LiScF4 (space group R-3m) by PW91 → theoretical smallest valence-to-conduction band gap at the same k-point 5.911 eV
NaAgCl2 (space group #164) by HSE06@PBE → theoretical smallest valence-to-conduction band gap at the same k-point 3.084 eV
Na2H2NCl (space group #6) by GGA-PBE → theoretical smallest valence-to-conduction band gap at the same k-point 1.852 eV
ordered Ga0.75Al0.25N (space group #156), uniaxial ε_[0001] = +1.6%, ε⊥ = 0 by GW (G0W0 from PBEsol) → theoretical smallest valence-to-conduction band gap at the same k-point 3.411 eV; vs expt.: Ga0.75Al0.25N (alloy, P63mc): band gap 3.95 eV (film, 106 nm, 300 K, spectroscopic ellipsometry)
ordered SnZr0.5Ti0.5O3 (space group #99) by GGA-PBE → theoretical smallest valence-to-conduction band gap at the same k-point 2.394 eV
orthorhombic zinc silicon nitride by LDA → theoretical smallest valence-to-conduction band gap at the same k-point 3.830 eV
In6As3SbP2 (space group P31m) by PBE+D3 (remark: doubtful: the gap is so narrow that the bands may be crossed or inverted) → theoretical smallest valence-to-conduction band gap at the same k-point 0.027 eV
BaCd2P2 (space group P-3m1), +1.6% biaxial strain in the (0001) plane by HSE → theoretical smallest valence-to-conduction band gap at the same k-point 1.121 eV; vs expt.: unstrained BaCd2P2 (P-3m1): band gap 1.46 eV (powder, photoluminescence)
tetragonal zirconia, (001) biaxial strain, ε = +1.2% by HSE06@PBE → theoretical smallest valence-to-conduction band gap at the same k-point 5.963 eV; vs expt.: ZrO2 (tetragonal, P42/nmc): smallest direct gap 5.87 eV (film, nanostructure, 5 nm layers in Al2O3 nanolaminate, Al2O3 absorption subtracted, optical transmission and reflection)
Tl6SeO6 (space group #148) by HSE06@PBE → theoretical smallest valence-to-conduction band gap at the same k-point 2.358 eV
ordered Hf0.5Zr0.25Ti0.25O2 (space group #111), (001) biaxial strain, ε = -1.2% by HSEsol → theoretical smallest valence-to-conduction band gap at the same k-point 5.117 eV
Pb2ZrTiO6 (space group P4mm) by revPBE → theoretical smallest valence-to-conduction band gap at the same k-point 2.930 eV
BaCdF2Cl2 (space group R-3m) by HSE06@PBE → theoretical smallest valence-to-conduction band gap at the same k-point 5.406 eV
corundum-type indium oxide, (0001) biaxial strain, ε = +1.2% by LAK → theoretical smallest valence-to-conduction band gap at the same k-point 1.869 eV; vs expt.: unstrained In2O3 (cubic, Ia-3): band gap 2.8 eV
zinc selenide by GGA-PBEsol → theoretical smallest valence-to-conduction band gap at the same k-point 1.026 eV; vs expt.: band gap 2.8 eV (bulk)
MgCd2S2Se (space group #156) by GGA-PBEsol → theoretical smallest valence-to-conduction band gap at the same k-point 1.375 eV
CdZnTe2 (space group P3m1), +1% biaxial strain in the (0001) plane by r²SCAN0 → theoretical smallest valence-to-conduction band gap at the same k-point 2.470 eV
LiBiSe2 (space group #166) by PBE0@PBE → theoretical smallest valence-to-conduction band gap at the same k-point 1.975 eV
matlockite-type lanthanum oxyiodide by r²SCAN → theoretical smallest valence-to-conduction band gap at the same k-point 3.833 eV; vs expt.: optical gap 4.82 eV (powder, diffuse reflectance edge)
epsilon-FeSi (space group P213) by GLLB-SC → theoretical smallest valence-to-conduction band gap at the same k-point 0.425 eV; vs expt.: smallest direct gap 0.07 eV (cubic FeSi (B20), single crystal, 7 K, spectroscopic ellipsometry)
ordered Sn0.0625Ge0.0625Si0.875 (space group #115) by TPSS → theoretical smallest valence-to-conduction band gap at the same k-point 0.385 eV
SnPtS4 (space group #10), (001) biaxial strain, ε = +2% by GW (G0W0 from PBE) → theoretical smallest valence-to-conduction band gap at the same k-point 1.915 eV
Ge4SSe2Te (space group Pm), +1% biaxial strain in the (001) plane by HSE06@PBE → theoretical smallest valence-to-conduction band gap at the same k-point 1.248 eV
MgZnO2 (space group P3m1), +2% biaxial strain in the (0001) plane, other dimensions held by PBE+D3 → theoretical smallest valence-to-conduction band gap at the same k-point 1.705 eV; vs expt.: MgZnO2 (alloy, P63mc): band gap 4.5 eV (film)